Simulation summary

| Formula | Symmetry | System | experiment | Functional | Remark | Result |
|---|---|---|---|---|---|---|
| diamond cubic Si | Fd-3m, No. 227 | (111)-oriented surface, 18.9 Å film, hydrogen-capped | - | PBE | - | E_vac − E_CBM 3.87 eV |
| rock-salt CaSe | Fm-3m, No. 225 | (001)-oriented surface, 17.9 Å film | - | LDA (VWN) | doubtful: it includes the strain energy of another functional's geometry | surface energy 0.53 J/m^2 |
| FeB-type TiSi | Pnma | (010) surface, 5.5 Å film | - | PBEsol | doubtful: it includes the strain energy of another functional's geometry | surface energy 2.16 J/m^2 |
| AgAl5Ta2 | P4/mmm, No. 123 | - | - | PBEsol | - | DOS within ~0.4 eV of EF 0.530 states/eV per atom |
| ordered Sn0.25Si0.25Ge0.5SSe | Pm, No. 6 | neutral sulfur vacancy defect (next to 2 Ge and 1 Sn), 24-atom cell, from the pure elements | - | LDA | doubtful: it includes the strain energy of another functional's geometry | E_f 1.37 eV |
| VMoC2 | R-3m | (10-10) surface, 5.2 Å film | - | vdW-DF-cx | doubtful: it includes the strain energy of another functional's geometry | surface energy 3.32 J/m^2 |
| ordered Al0.75In0.25 | I4/mmm, No. 139 | neutral indium-on-aluminum antisite (site 1 of 2), 36-atom cell | - | PBE | - | DOS within ~0.4 eV of EF 0.455 states/eV per atom |
| A15 AlNb3 | Pm-3n, No. 223 | - | bulk modulus = 177 GPa (powder) | PET-OMat-S (machine-learned potential) | - | bulk modulus 144 GPa |
| Se4SnZr | P2/m, No. 10 | - | - | LDA | doubtful: it includes the strain energy of another functional's geometry | formation energy from the elements -0.77 eV atom⁻¹ |
| In4PAs3 | Pmm2 | - | - | GFN1-xTB (tight binding) | - | shear modulus (VRH average) 15.22 GPa; VRH Young's modulus 41.88 GPa; VRH Poisson's ratio 0.376; estimated Vickers hardness (empirical correlation) 2.298 GPa; polycrystalline longitudinal sound velocity 3.777 km s⁻¹; S-wave velocity of the polycrystalline material 1.685 km s⁻¹ |
| VMn3O8 | R-3m | sheet, 2 layers | - | PBE | - | magnetic moment per atom 0.83 Bohr magnetons per atom |
| 3R-S2W | R3m, No. 160 | free-standing 2D crystal, 2 layers | - | PBE+D3(BJ) | - | average electron effective mass 0.68 m₀ |
| ScInN2 | R-3m | (11-20) surface, 6.6 Å film | - | PBE | - | mean nearest-neighbor separation 2.134 Å; vertical distance between the film's topmost and bottommost nuclei 4.800 Å; shortest nearest-neighbor distance 2.076 Å |
| O4SiTi | Pmn21, No. 31 | - | - | r2SCAN | doubtful: it includes the strain energy of another functional's geometry | formation energy from the elements -3.06 eV atom⁻¹ |
| β-Ge3N4 | P63/m | (0001) surface, 4.6 Å film | - | LDA | - | ionization potential (IP) 6.27 eV |
| La5Sb3 | P63/mcm | neutral H interstitial, 32-atom cell | - | PBEsol | - | largest host-atom relaxation distance 0.026 Å |
| wurtzite AlP | - | (10-10)-oriented surface, 6.7 Å film | - | BLYP | doubtful: it includes the strain energy of another functional's geometry | surface energy 0.67 J/m^2 |
| B8HfMoZr2 | Pmmm, No. 47 | neutral molybdenum-on-zirconium antisite (site 1 of 2), 24-atom cell, from the pure elements | - | RPBE | doubtful: it includes the strain energy of another functional's geometry | E_f 2.05 eV |
| GeSi3Sn2 | P1, No. 1 | neutral tin vacancy defect (site 3 of 4), 24-atom cell, from the pure elements | - | PBEsol | doubtful | E_f 1.97 eV |
| Ni2Pt | P21/m, No. 11 | (010)-oriented surface, 5.3 Å film | - | MACE-MPA-0 (machine-learned potential) | - | surface energy 2.12 J/m^2 |
| Sb2STe2 | C2/m | (010) surface, 4.1 Å film | - | PBE | - | ionization potential (IP) 5.17 eV |
| layered LiO2Ti | - | aluminum-for-lithium substitution, 1 in 7 | - | PBEsol | - | DOS within ~0.4 eV of EF 0.343 states/eV per atom |
| ordered CdSe0.75S0.25 | Cm, No. 8 | - | - | Stillinger-Weber (force field) | - | volume 26.9 A^3/atom |
| WMoTe4 | P-6m2 | neutral Te interstitial, under -1.5% of biaxial strain in the (0001) plane, 24-atom cell, from the pure elements | - | optB88-vdW | doubtful: it includes the strain energy of another functional's geometry | E_f 5.42 eV |